Formula & Space group & System & Theory & Remark & Result & observed \\
\hline
Co$_6$WTa & #187 & -1% uniaxial strain along [0001] & DFT (PBE) & - & near-Fermi-level density of states (DOS, window half-width ≈ 0.2 eV) 0.912 states/eV per atom & - \\
InSb$_3$Te$_6$ & #160 & - & MACE-MPA-0 (machine-learned potential) & doubtful: it includes the strain energy of another functional's geometry & enthalpy of formation -0.18 eV atom⁻¹ & - \\
MoW$_2$ & #164 & +3% biaxial strain in the (0001) plane & DFT (PBEsol) & - & volume per atom 16.2 Å³ per atom & - \\
ordered Hf$_{0.25}$Zr$_{0.75}$S$_{0.25}$Se$_{1.75}$ & #156 & - & PET-OMat-S+D3(BJ) (machine-learned potential) & - & lowest optical-branch frequency at the BZ center (negative for an imaginary mode) 20.33 cm-1 & - \\
LiNbO3-type FeTiO$_3$ & - & - & DFT (PBE) & - & density ρ 4.799 g/cm³; mean nearest-neighbor separation 1.935 Å; unit cell dimension a 5.104 Å; unit-cell parameter c 13.96 Å; minimum nearest-neighbour distance for Fe 2.044 Å & density = 4.9 g/cm³ (wangdaodeite (LiNbO3 type)), a = 5.124, c = 13.733 Å (LiNbO3-type, natural grains in shocked meteorite, electron diffraction) \\
NiHfGeSi & #6 & +2.4% biaxial strain in the (001) plane & DFT (PBEsol) & doubtful & total energy per atom referenced to zero strain 8.945 meV atom⁻¹ & - \\
HfRuN2 & P3m1 & - & PET-OMat-S (machine-learned potential) & doubtful: the cells may differ in a second way, such as a distortion that only some of them made, so their differences needn't come from the stated change & enthalpy of formation -0.41 eV atom⁻¹ & - \\
Ge$_2$BiSbTe$_5$ & #8 & +2% biaxial strain in the (010) plane & DFT (PBE) & - & volume per atom 34.3 Å³ per atom & - \\
ordered Mg$_2$Hf$_{0.5}$Ti$_{0.5}$Se$_4$ & #17 & - & DFT (r2SCAN) & - & hole conductivity effective mass (directional harmonic mean) 0.597 m_e & - \\
AlTl$_2$ & #139 & - & PET-OMat-S (machine-learned potential) & - & volume per atom 27.1 Å³ per atom & - \\
HfTiSi2 & P21/m & -0.8% uniaxial strain along [100] & PET-OMAD-S (machine-learned potential) & - & total energy per atom referenced to zero strain 0.827 meV atom⁻¹; uniaxial stress (+ tensile, − compressive) -2.160 GPa & - \\
AlY$_3$O$_6$ & #146 & - & DFT (LDA) & doubtful: it includes the strain energy of another functional's geometry & enthalpy of formation -3.70 eV atom⁻¹ & - \\
monoclinic ZrO$_2$ & - & - & HSE06@PBE & - & calculated bandgap 5.54 eV & band gap = 5.5 eV \\
Pb$_2$SO$_5$ & #12 & -1% biaxial strain in the (001) plane & PET-OMAD-S (machine-learned potential) & - & total energy per atom referenced to zero strain 0.875 meV atom⁻¹; mean in-plane normal stress in the tension-positive convention -0.937 GPa & - \\
Nb$_2$Zr$_3$O$_{10}$ & #12 & - & DFT (PBEsol) & - & calculated bandgap 0.00 eV & - \\
GeBi$_2$Te$_4$ & #119 & - & rSCAN & doubtful: it includes the strain energy of another functional's geometry & enthalpy of formation -0.05 eV atom⁻¹ & GeBi2Te4 (R-3m): formation enthalpy = -149.8 kJ/mol (powder, 298 K, EMF of concentration cells) \\
Ba3Ti2ZrO9 & Cmmm & - & DFT (r2SCAN) & - & density ρ 6.105 g/cm³; mean nearest-neighbor separation 2.159 Å; unit cell dimension a 5.741 Å; b-axis length 17.22 Å; unit-cell parameter c 4.089 Å; Zr-site bond length averaged over the 6 nearest neighbours 2.089 Å & - \\
WC-type VN & - & +2% uniaxial strain along [1-100] & DFT (LDA) & - & near-Fermi-level density of states (DOS, window half-width ≈ 0.2 eV) 0.170 states/eV per atom; total energy per atom referenced to zero strain 6.160 meV atom⁻¹; uniaxial stress (+ tensile, − compressive) 11.90 GPa & - \\
TaScB$_2$ & #31 & +0.75% uniaxial strain along [010] & AM05 & - & near-Fermi-level density of states (DOS, window half-width ≈ 0.2 eV) 0.508 states/eV per atom & - \\
SnSi$_{11}$ & #156 & - & SevenNet-l3i5 (machine-learned potential) & - & volume per atom 21.5 Å³ per atom & - \\
SnFe$_2$SrO$_6$ & #123 & - & r2SCAN+rVV10 & - & total magnetic moment per atom 0.77 Bohr magnetons per atom & - \\
SiC & #38 & +3% biaxial strain in the (001) plane & DFT (LDA) & - & calculated E$_g$^dir 0.283 eV & unstrained SiC (3C, F-43m): smallest direct gap = 6.0 eV (298 K) \\
ZrIn$_2$PbO$_6$ & #155 & - & DFT (PBE) & - & volume per atom 14.1 Å³ per atom & - \\
TlTcO4 & I41/a & - & SevenNet-0 (machine-learned potential) & - & G$_H$ 4.20 GPa; Young's modulus (Voigt–Reuss–Hill average) 11.80 GPa; C11 27.32 GPa; C12 21.87 GPa; C13 16.68 GPa; C33 23.45 GPa & - \\